First-principles data

ordered Sc0.5Ga0.25Al0.25N in P3m1
functional: PET-OMAD-S (machine-learned potential)
ΔHf: -1.35 eV/atom

Bi2MgO6 in P42/mnm, +1% biaxial strain in the (001) plane
functional: AM05
elastic strain energy: 1.379 meV per atom
mean in-plane stress (negative in compression): 1.963 GPa

MgZr2Sn in I4/mmm
functional: PBEsol
frequency of the lowest Γ-point optical mode (negative values denote imaginary frequencies): 111.4 1/cm
e-ph resistivity at 300 K (I ∥ ab): 12.60 micro-ohm cm
phonon-limited resistivity along the c axis at 300 K: 54.41 micro-ohm cm
λe-ph: 0.234
electronic mean free path at T = 300 K: 10.75 nm

cubic BAs, -1% biaxial strain in the (110) plane
functional: LDA
calculated VBM–CBM gap: 0.98 eV
measured: unstrained BAs (cubic (zinc blende), F-43m): band gap 1.82 eV (single crystal, 300 K, UV-visible absorption)

AlYCO in P63mc
functional: LDA
ΔHf: -1.81 eV/atom

AlTiNb in Imma
functional: PBEsol
average volume per atom: 16.5 Å3/atom

Mn2BaSbAs in I4mm
functional: PBEsol
remark: not the ground state; without LO-TO splitting
ω_max(Γ): 278 1/cm

Au4AgZr in F-43m
functional: PBEsol
average volume per atom: 18.3 Å3/atom

InHf2C in R3m
functional: r2SCAN-L
N(E) within ~0.2 eV of EF: 0.236 states/eV per atom
Fermi velocity averaged over the Fermi surface: 6.276 10⁵ m/s

HgK2SiS3Se in Cm
functional: HSE06
remark: doubtful
hole effective mass (harmonic mean over directions): 1.240 m_0

Zn2SiO4 in I-42m
functional: AM05
Debye temperature derived from elastic moduli: 429.2 K
measured: Zn2SiO4 (willemite, R-3): Debye temperature 815 K (298 K, calorimetric, effective value from heat capacity at room temperature)

Cd4SrSe2S3 in Immm
functional: PET-OMAD-S (machine-learned potential)
Hill-averaged shear modulus GH: 29.94 GPa
E_VRH: 78.07 GPa
Voigt-Reuss-Hill Poisson ratio ν_VRH: 0.304
longitudinal acoustic velocity (polycrystalline average): 4.223 km s⁻¹
transverse sound velocity vt of the polycrystalline aggregate: 2.242 km s⁻¹
Debye temperature derived from elastic moduli: 266.0 K

Lu3YBa4O10 in C2
functional: r2SCAN+D3(BJ)-ATM
ΔE_mix vs. Ima2 Ba2Lu2O5 and Ima2 Ba2Y2O5: -2.239 meV per atom

AlPtV in F-43m
functional: r2SCAN
Γ-point frequency of the computational cell's topmost phonon branch: 358.3 1/cm

KAg3Se2 in P-3m1
functional: PET-MAD-S 1.6 (machine-learned potential)
Hill-averaged shear modulus GH: 8.56 GPa
E_VRH: 21.76 GPa
second-order elastic constant C11: 33.43 GPa
second-order elastic constant C12: 15.09 GPa
second-order elastic constant C13: 11.05 GPa
second-order elastic constant C33: 15.38 GPa

Ir3Ru in Pmmm
functional: PBEsol
λe-ph: 0.441
electronic mean free path at T = 300 K: 7.697 nm

CuLu2O4 in Cmce, on the lattice of La2CuO4
functional: PBEsol
remark: without LO-TO splitting
ω_max(Γ): 547 1/cm

InBN2 in P-4m2, +3% uniaxial strain along [001], other dimensions held
functional: DD-RSH-CAM
calculated smallest valence-to-conduction band gap at the same k-point: 1.540 eV

ordered CdS0.2Se0.8 in R3m
functional: PBEsol
average volume per atom: 27.4 Å3/atom

ordered In0.75Ga0.25Se0.75S0.25 in Cm, at 4 GPa
functional: HSE06+D3(BJ)
average volume per atom: 24.0 Å3/atom

ordered WTiS3.5Se0.5 in P3m1, +1.5% biaxial strain in the (0001) plane
functional: LDA
N(E) within ~0.4 eV of EF: 0.311 states/eV per atom

AlCa3O4F in I4/mcm
functional: HSE06
calculated smallest valence-to-conduction band gap at the same k-point: 6.890 eV
hole effective mass (harmonic mean over directions): 1.743 m_0

rocksalt TiN in Fm-3m, -1% biaxial strain in the (111) plane
functional: SCAN+rVV10
average volume per atom: 9.3 Å3/atom
measured: unstrained TiN (Fm-3m): volume 9.51 Å³/atom (diffraction)

HgBa2SOBr2 in Cm
functional: HISS+SOC
me*: 0.56 m_0